{"compound": "Ni3Zn2Sn", "space_group": "P-3m1, No. 164", "system": "+1.2% shear, axes [11-20] and [0001]", "method": "DFT-r2SCAN", "density of states within about 0.2 eV of the Fermi level [states/eV per atom]": 0.483, "energy relative to the unstrained cell [meV/atom]": 0.243, "shear stress [GPa]": 0.465}
{"compound": "V4WC4N", "space_group": "R-3m, No. 166", "method": "DFT-HSE06", "density of states within about 0.2 eV of the Fermi level [states/eV per atom]": 0.387}
{"compound": "A15 V3Au", "space_group": "Pm-3n", "system": "+1% uniaxial strain along [001], other dimensions held", "method": "DFT-PBEsol", "density of states within about 0.2 eV of the Fermi level [states/eV per atom]": 1.773, "energy relative to the unstrained cell [meV/atom]": 1.462, "uniaxial stress, positive in tension [GPa]": 3.591}
{"compound": "ZrVCu2Pb4", "space_group": "P4mm, No. 99", "method": "DFT-HSE06", "density of states within about 0.2 eV of the Fermi level [states/eV per atom]": 0.408, "spin polarisation near the Fermi level [%]": 12.47, "largest spin moment on one atom [μB]": 3.044}
{"compound": "Mo4Ir3Ni3", "space_group": "P3m1, No. 156", "method": "DFT-PBEsol", "density of states within about 0.2 eV of the Fermi level [states/eV per atom]": 1.232, "spin polarisation near the Fermi level [%]": -2.55, "largest spin moment on one atom [μB]": 0.208}
{"compound": "W2AlC", "space_group": "P63/mmc", "system": "+2.25% shear strain between [11-20] and [0001]", "method": "DFT-PBEsol", "density of states within about 0.2 eV of the Fermi level [states/eV per atom]": 0.627, "energy relative to the unstrained cell [meV/atom]": 2.942, "shear stress [GPa]": 3.127}
{"compound": "WHf2S4Se2", "space_group": "P3m1, No. 156", "method": "rev-vdW-DF2", "density of states within about 0.2 eV of the Fermi level [states/eV per atom]": 0.218}
{"compound": "beta-TiPt", "method": "r2SCAN-L", "density of states within about 0.2 eV of the Fermi level [states/eV per atom]": 1.422, "mean Fermi velocity [10⁵ m/s]": 3.863, "energy relative to the Pmma structure [meV/atom]": 139.4}
{"compound": "Lu2SbO2", "space_group": "I4/mmm, No. 139", "method": "DFT-HSE06", "density of states within about 0.2 eV of the Fermi level [states/eV per atom]": 0.094}
{"compound": "LuNiC2", "space_group": "P4/nmm, No. 129", "method": "DFT-r2SCAN", "density of states within about 0.2 eV of the Fermi level [states/eV per atom]": 0.388, "shear modulus (Hill average) [GPa]": 102.8, "Young's modulus (Hill average) [GPa]": 261.6, "elastic constant C11 [GPa]": 311.1, "elastic constant C12 [GPa]": 152.6, "elastic constant C13 [GPa]": 99.45}
{"compound": "LuCo2As2", "space_group": "I4/mmm, No. 139", "method": "WC", "density of states within about 0.2 eV of the Fermi level [states/eV per atom]": 0.461, "spin polarisation near the Fermi level [%]": -10.66, "largest spin moment on one atom [μB]": 0.668, "magnetocrystalline anisotropy (positive for an easy axis) [meV/atom]": 0.105, "magnetocrystalline anisotropy per volume (positive for an easy axis) [MJ/m³]": 1.123, "orbital moment of the most magnetic element [μB]": 0.053}
{"compound": "ZnN", "space_group": "F-43m, No. 216", "method": "vdW-DF3-opt2", "density of states within about 0.2 eV of the Fermi level [states/eV per atom]": 0.765, "mean Fermi velocity [10⁵ m/s]": 4.579, "shear modulus (Hill average) [GPa]": 22.08, "Young's modulus (Hill average) [GPa]": 63.00, "elastic constant C11 [GPa]": 152.6, "elastic constant C12 [GPa]": 138.2}
{"compound": "WNi4", "space_group": "I4/m", "method": "DFT-r2SCAN", "density of states within about 0.2 eV of the Fermi level [states/eV per atom]": 0.861}
{"compound": "Mg2Au2Ga", "space_group": "Immm", "system": "+3% biaxial strain in the (010) plane", "method": "r2SCAN+D4", "density of states within about 0.2 eV of the Fermi level [states/eV per atom]": 0.288}
{"compound": "Cu3Ga", "space_group": "Fm-3m", "method": "DFT-r2SCAN", "density of states within about 0.2 eV of the Fermi level [states/eV per atom]": 0.256, "mean Fermi velocity [10⁵ m/s]": 12.27, "shear modulus (Hill average) [GPa]": 34.05, "Young's modulus (Hill average) [GPa]": 94.86, "elastic constant C11 [GPa]": 151.2, "elastic constant C12 [GPa]": 146.0}
{"compound": "TiPtSe2Te2", "space_group": "Cm", "system": "on the lattice of ZrPtSe2Te2", "method": "mBEEF", "density of states within about 0.2 eV of the Fermi level [states/eV per atom]": 0.123}
{"compound": "VS2", "space_group": "P-3m1, No. 164", "system": "lattice fixed to that of SeS2", "method": "DFT (LDA)", "density of states within about 0.2 eV of the Fermi level [states/eV per atom]": 0.830, "mean Fermi velocity [10⁵ m/s]": 1.342, "spin polarisation near the Fermi level [%]": 89.83, "largest spin moment on one atom [μB]": 1.084}
{"compound": "L12 Fe3Ga", "system": "-2.25% axial strain along [111] at fixed cross-section", "method": "LDA (VWN)", "density of states within about 0.2 eV of the Fermi level [states/eV per atom]": 0.693, "mean Fermi velocity [10⁵ m/s]": 2.564, "spin polarisation near the Fermi level [%]": 7.12, "largest spin moment on one atom [μB]": 2.221, "measured": "unstrained Fe3Ga (Fm-3m): ordered moment 2.5 μB (for Fe)"}
{"compound": "rock-salt NbC", "space_group": "Fm-3m", "system": "+1.6% biaxial strain in the (110) plane, other dimensions held", "method": "DFT-PBEsol", "density of states within about 0.2 eV of the Fermi level [states/eV per atom]": 0.373, "mean Fermi velocity [10⁵ m/s]": 7.913, "energy relative to the unstrained cell [meV/atom]": 13.07, "mean in-plane stress, positive in tension [GPa]": 11.51}
{"compound": "MgZrPdCd", "space_group": "F-43m, No. 216", "method": "DFT-PBEsol", "density of states within about 0.2 eV of the Fermi level [states/eV per atom]": 0.512, "mean Fermi velocity [10⁵ m/s]": 4.156, "shear modulus (Hill average) [GPa]": 35.57, "Young's modulus (Hill average) [GPa]": 96.22, "elastic constant C11 [GPa]": 132.7, "elastic constant C12 [GPa]": 96.82}
{"compound": "B2 NiMn", "space_group": "Pm-3m", "system": "+2% uniaxial strain along [001], other dimensions held", "method": "DFT-r2SCAN", "density of states within about 0.2 eV of the Fermi level [states/eV per atom]": 0.498, "mean Fermi velocity [10⁵ m/s]": 4.329, "spin polarisation near the Fermi level [%]": -35.17, "largest spin moment on one atom [μB]": 3.900, "energy relative to the unstrained cell [meV/atom]": 3.036, "uniaxial stress, positive in tension [GPa]": 3.817}
{"compound": "Au2Bi3", "space_group": "P63/mmc, No. 194", "method": "mBEEF", "density of states within about 0.2 eV of the Fermi level [states/eV per atom]": 0.443}
{"compound": "half-Heusler MgCuSb", "space_group": "F-43m", "method": "DFT-PBEsol", "density of states within about 0.2 eV of the Fermi level [states/eV per atom]": 0.146}
{"compound": "Hf2ScN", "space_group": "P63/mmc, No. 194", "system": "-1.5% (10-10) biaxial strain", "method": "DFT-PBEsol", "density of states within about 0.2 eV of the Fermi level [states/eV per atom]": 1.018, "energy relative to the unstrained cell [meV/atom]": 6.765, "mean in-plane stress, positive in tension [GPa]": -4.294}
{"compound": "CdI2-type ZrTe2", "system": "+1.6% axial strain along [1-100] at fixed cross-section", "method": "rev-vdW-DF2", "density of states within about 0.2 eV of the Fermi level [states/eV per atom]": 0.326, "mean Fermi velocity [10⁵ m/s]": 4.475, "energy relative to the unstrained cell [meV/atom]": 1.540, "uniaxial stress, positive in tension [GPa]": 1.130}
{"compound": "Mn2B3", "space_group": "Cmcm, No. 63", "system": "spins antiparallel between neighbouring (001) planes", "method": "HSE12s", "density of states within about 0.2 eV of the Fermi level [states/eV per atom]": 0.225, "largest spin moment on one atom [μB]": 3.595}
{"compound": "CdAsP", "space_group": "C2, No. 5", "system": "at 1.5 GPa", "method": "SCAN+rVV10", "density of states within about 0.2 eV of the Fermi level [states/eV per atom]": 0.285}
{"compound": "1T-PdSe2", "system": "+2.4% strain applied along the [0001] axis", "method": "revTPSS", "density of states within about 0.2 eV of the Fermi level [states/eV per atom]": 0.401, "mean Fermi velocity [10⁵ m/s]": 5.259, "energy relative to the unstrained cell [meV/atom]": 1.159, "uniaxial stress, positive in tension [GPa]": 0.898}
{"compound": "Co6BSiGe", "space_group": "P-6, No. 174", "system": "magnetic ordering: ferromagnetic", "method": "DFT (LDA)", "density of states within about 0.2 eV of the Fermi level [states/eV per atom]": 1.133, "spin polarisation near the Fermi level [%]": -43.05, "largest spin moment on one atom [μB]": 0.856}
{"compound": "ZrIrSi", "space_group": "P-62m, No. 189", "method": "TM", "density of states within about 0.2 eV of the Fermi level [states/eV per atom]": 0.478}
{"compound": "Sc2ZrPd", "space_group": "P4/mmm, No. 123", "system": "-1% (001) biaxial strain", "method": "DFT-PBEsol", "remark": "doubtful: the average over energy may be far from the value at the Fermi level itself, and can even change the other way", "density of states within about 0.2 eV of the Fermi level [states/eV per atom]": 1.125}
{"compound": "Rh4InAl3", "space_group": "P4/mmm", "method": "TASK", "density of states within about 0.2 eV of the Fermi level [states/eV per atom]": 0.306}